Calculated properties

orthorhombic Pb3ZrHf2O9 [Amm2, orthorhombic] by DFT-HSE06 → calculated band gap 3.71 eV
monoclinic K4AgAuP2 [C2/m, monoclinic] by DFT-HSE06 → calculated band gap 1.68 eV
RbNaO2 [Pmmn] by WC → calculated band gap 1.84 eV
tantalum(IV) carbide, slab cut parallel to the (110) plane, ~10 Å thick, outermost Ta replaced by Nb by DFT-PBE → calculated band gap 0.00 eV
(100) orthorhombic TaWMoSi6 surface [Fmm2, orthorhombic], t_film = 6.8 Å by DFT-r2SCAN → calculated band gap 0.00 eV
monoclinic ordered MoTe1.5S0.5 [Cm, monoclinic], 2D form, 1 ML by rev-vdW-DF2 → calculated band gap 1.10 eV
PbF2, (001) film, about 8 Å thick, with Cd for the outermost Pb by DFT-HSE06 → calculated band gap 5.21 eV
SnSSe [Pmn21], sheet, 2 layers by DFT-HSE06 → calculated band gap 1.52 eV; vs experiment: SnSSe (alloy, P-3m1): band gap = 1.59 eV (nanostructure, diffuse reflectance)
tetragonal copper aluminium ditelluride [I-42d, tetragonal] by PBE+D3(BJ) → calculated band gap 1.21 eV; vs experiment: band gap = 2.06 eV (chalcopyrite, 300 K)
6R-plumbous iodide, 2D form, 3L by HSE06@PBE → calculated band gap 2.98 eV; vs experiment: PbI2 (P63mc): optical gap = 2.58 eV (nanostructure, 3 layers, 3 nm, 4 K, exciton photoluminescence peak wavelength)
(010) orthorhombic Hf3SiO8 surface [Cmmm, orthorhombic], t_film = 9.9 Å by PBE0@PBE → calculated band gap 4.78 eV
rhombohedral AlInS3 [R3c, rhombohedral] by HSE06@PBE → calculated band gap 2.64 eV
orthorhombic GeSc2Se2Te2 [Imm2, orthorhombic] by DFT-HSE06 → calculated band gap 0.87 eV
(110) chalcopyrite zinc tin diphosphide surface [I-42d, tetragonal], t_film = 6.0 Å by HSE06@PBE → calculated band gap 0.68 eV; vs experiment: ZnSnP2 (chalcopyrite, I-42d): band gap = 1.45 eV (300 K, direct, undoped)
orthorhombic SeS3 [Cmc2_1, orthorhombic] by PBE+D3(BJ) → calculated band gap 0.00 eV
(11-20) trigonal ordered GaP0.5As0.5 surface [P3m1, trigonal], t_film = 5.9 Å by DFT-PBE → calculated band gap 0.91 eV; vs experiment: bulk GaP0.5As0.5 (alloy, F-43m): band gap = 2.0 eV (300 K)